DFT results

Q: What does r2SCAN+D3(BJ)-ATM+SOC give for Sc₃Bi₂AgSe₈ (R3m, No. 160)?
A: The CBM effective mass is 0.59 m₀.

Q: What does DFT-r2SCAN give for Mg₂CdO₃ (P3̄m1, No. 164) (at a pressure of 4 GPa)?
A: The lowest optical phonon frequency at Γ (imaginary shown as negative) is 139.0 cm^-1, the average lattice thermal conductivity at 300 K is 12.97 W/m-K, the in-plane (⊥ c) lattice thermal conductivity at 300 K is 14.24 W/m-K and the isotropic average of the lattice thermal conductivity tensor at 300 K in the absence of isotopic disorder is 13.49 W/m-K.

Task: estimate the DFT (LDA) result for NbMoAs₂ (P3m1, No. 156).
Answer: V/N 16.3 Å³ per atom

Task: estimate the r2SCAN+SOC result for ordered BaYAgSe₀.₅S₂.₅ (Cm, No. 8) (remark: doubtful).
Answer: hole effective mass (harmonic mean over directions) 0.584 m₀

Task: estimate the DFT-PBEsol result for YCo₄Ga (F4̄3m, No. 216) ([001] axis strained uniaxially by -1%).
Answer: density of states within about 0.2 eV of the Fermi energy 1.359 states/eV per atom, spin polarization ratio near the Fermi energy -57.87 %, maximum site-projected spin moment 1.112 μ_B, E_strained − E_unstrained 0.241 meV/atom and uniaxial normal stress (compression negative) -0.631 GPa
When unstrained YCo4Ga (alloy, P6/mmm) is measured, the ordered moment is 0.7 μB (for Co, 2 K, powder neutron diffraction).

Q: What does DFT-PBEsol give for Mo6GeSi2 (P-62m)?
A: The electrical resistivity at 300 K is 94.7 μΩ·cm.

Q: What does GLLB-SC give for Sn₃SeS₅ (P3m1, No. 156) (+1.5% (0001) biaxial strain, out-of-plane dimension fixed)?
A: The calculated lowest direct band-gap energy E_dir is 2.215 eV.

Q: What does HISS give for ordered Zr₀.₅Ti₀.₅NbN (Pm, No. 6)?
A: The calculated band gap is 0.00 eV.

Task: estimate the DFT-r2SCAN result for V5Ga (Cmmm) (on the lattice of V5Si).
Answer: lowest optical phonon frequency at Γ (imaginary shown as negative) 148.8 cm^-1

Q: What does DFT (LDA) give for Ti₂ZrAl₅ (I4/mmm, No. 139)?
A: The formation energy from the elements is -0.50 eV/atom.

Q: What does PET-MAD-S 1.6 (machine-learned potential) give for BeHg₄STe₄ (Imm2, No. 44) (remark: without LO-TO splitting)?
A: The highest phonon wavenumber at q = 0 (without LO–TO splitting) is 460 cm^-1.

Task: estimate the HSE06+D3 result for 1T-stannic selenide (remark: without LO-TO splitting).
Answer: highest phonon wavenumber at q = 0 (without LO–TO splitting) 259 cm^-1

Task: estimate the DFT (LDA) result for NbCdBr₄ (C2/m, No. 12) (using the NbCdI₄ cell parameters).
Answer: density of states within about 0.2 eV of the Fermi energy 0.654 states/eV per atom

Task: estimate the DFT-r2SCAN result for BaZnGa₃ (I4̄m2, No. 119).
Answer: ρλ along the c-axis 20.98 10⁻¹⁶ Ω m²

Q: What does PET-OMat-S (machine-learned potential) give for Sr2AgAuO4 (C2/m) (+0.5% biaxial strain in the (100) plane)?
A: The lowest optical phonon frequency at Γ (imaginary shown as negative) is 52.79 cm^-1.

Q: What does r2SCAN+SOC give for Ta₂Ti₂CN (P3m1, No. 156)?
A: The density of states within about 0.2 eV of the Fermi energy is 0.603 states/eV per atom.

Q: What does DFT-PBEsol give for Sc₆Sn₂N (Fm3̄m, No. 225)?
A: The bulk modulus K is 87 GPa.

Task: estimate the BLYP result for LaRh3B (Pm-3m).
Answer: density of states within about 0.2 eV of the Fermi energy 0.811 states/eV per atom

Q: What does rVV10 give for ZrSn₂S₂Se₄ (P3̄m1, No. 164)?
A: The lowest optical phonon frequency at Γ (imaginary shown as negative) is 22.00 cm^-1.

Task: estimate the r2SCANh result for KGaGeSeS₃ (P1, No. 1).
Answer: calculated band gap 3.45 eV

Task: estimate the AM05 result for ordered Zr₀.₇₅Ti₀.₂₅Se₂ (Cm, No. 8) (remark: doubtful: the gap is so narrow that the bands may be inverted).
Answer: CBM effective mass 0.31 m₀

Q: What does DFT-r2SCAN give for ordered Cd₀.₆Zn₀.₄S (R3m, No. 160)?
A: The lowest optical phonon frequency at Γ (imaginary shown as negative) is 30.44 cm^-1, the average electronic part of the relative permittivity is 5.513 and the isotropically averaged refractive index n(λ → ∞) is 2.348.

Task: estimate the DFT-PBEsol result for rhombohedral tetraaluminium tricarbide (under +1.8% shear between [0001] and [112̄0]).
Answer: calculated lowest direct band-gap energy E_dir 1.906 eV

Q: What does DFT-r2SCAN give for InAlBP₃ (Cm, No. 8) ([010] axis strained uniaxially by +1.2%)?
A: The E_strained − E_unstrained is 1.144 meV/atom and the uniaxial normal stress (compression negative) is 1.678 GPa.

Task: estimate the MACE-MPA-0+D3(BJ) (machine-learned potential) result for strontium hafnium oxide (Cmcm, No. 63) (-1.5% biaxial strain parallel to (001)).
Answer: V/N 13.2 Å³ per atom

Task: estimate the DFT-HSE06 result for V₂InN (R3̄m, No. 166).
Answer: V/N 13.0 Å³ per atom

Task: estimate the MACE-MPA-0 (machine-learned potential) result for YAgNi (Imma, No. 74) (remark: without LO-TO splitting).
Answer: highest phonon wavenumber at q = 0 (without LO–TO splitting) 207 cm^-1

Q: What does DFT-r2SCAN give for Ti₂FeIr₂CuGa₂ (P4̄m2, No. 115)?
A: The formation energy from the elements is -0.58 eV/atom.

Q: What does r2SCAN+D3(BJ) give for CaSbO₂Cl (P2₁/m, No. 11)?
A: The CBM effective mass is 0.83 m₀.

Task: estimate the DFT-HSE06 result for Fe8SbAs3 (I4mm).
Answer: calculated band gap 0.00 eV

Q: What does DFT-r2SCAN give for CsZnSb (P6₃/mmc, No. 194)?
A: The lowest optical phonon frequency at Γ (imaginary shown as negative) is 35.24 cm^-1, the average lattice thermal conductivity at 300 K is 2.323 W/m-K, the in-plane (⊥ c) lattice thermal conductivity at 300 K is 2.855 W/m-K and the isotropic average of the lattice thermal conductivity tensor at 300 K in the absence of isotopic disorder is 2.364 W/m-K.

Q: What does DFT-HSE06 give for Zr₂S (P6₃/mmc, No. 194) ([0001] axis strained uniaxially by -0.75%)?
A: The V/N is 20.1 Å³ per atom.